ordered RuGe0.5Si0.5 [No. 123], (110) in-plane biaxial strain of +1% | PBE | average volume per atom: 13.5 Å^3/atom
HfNbCN [No. 156] | PET-OMat-S (machine-learned potential) | average volume per atom: 11.9 Å^3/atom
rock salt yttrium nitride | PET-OMat-S (machine-learned potential) | average volume per atom: 14.7 Å^3/atom [experiment: volume 14.50 Å³/atom (diffraction)]
InB2P3 [No. 42] | rVV10 | average volume per atom: 19.8 Å^3/atom
Al3NAs2 [No. 119] | r²SCAN | average volume per atom: 17.7 Å^3/atom
PtAu [No. 221] | PBE | average volume per atom: 16.8 Å^3/atom
In3P2As [No. 156], (0001) in-plane biaxial strain of +1.5% | PET-OMat-S+D3(BJ) (machine-learned potential) | average volume per atom: 27.1 Å^3/atom
GaAl3Sb4 [Amm2] | PET-OMat-S (machine-learned potential) | average volume per atom: 30.2 Å^3/atom
ordered Mg0.5Zn0.5Se [No. 115] | PBE | average volume per atom: 25.3 Å^3/atom
SnHfSi2O8 [No. 10], Pm site ordering, fraction of unlike pairs = 67% | PBEsol | average volume per atom: 10.0 Å^3/atom
L12 Fe3Pt [Pm-3m] | PET-OMat-S (machine-learned potential) | average volume per atom: 13.1 Å^3/atom [experiment: volume 12.97 Å³/atom (diffraction)]
YPbPS [No. 123], (001) in-plane biaxial strain of -4.5% | PBE | average volume per atom: 22.8 Å^3/atom